Calculated properties

Within PET-OMat-S (machine-learned potential), rutile VO2 (P42/mnm) (+1% uniaxial strain along [100]) is found to have a mean atomic volume of 10.3 Å³/atom. In the lab, unstrained VO2 (P42/mnm) shows a volume of 9.77 Å³/atom (diffraction).
Within PET-OMat-S+D3(BJ) (machine-learned potential), Ga₄TeSe₃ (P3m1, no. 156) (at 4 gigapascals) is found to have a mean atomic volume of 23.4 Å³/atom.
Within DFT (PBE), CuGaSn intermetallic (I4mm, no. 107) is found to have a mean atomic volume of 19.1 Å³/atom.
Within PET-OMAD-S (machine-learned potential), hafnium zirconium titanium nitride (HfZrTiN₃) (Imm2, no. 44) (-3% isotropic strain within the (001) plane) is found to have a mean atomic volume of 10.5 Å³/atom.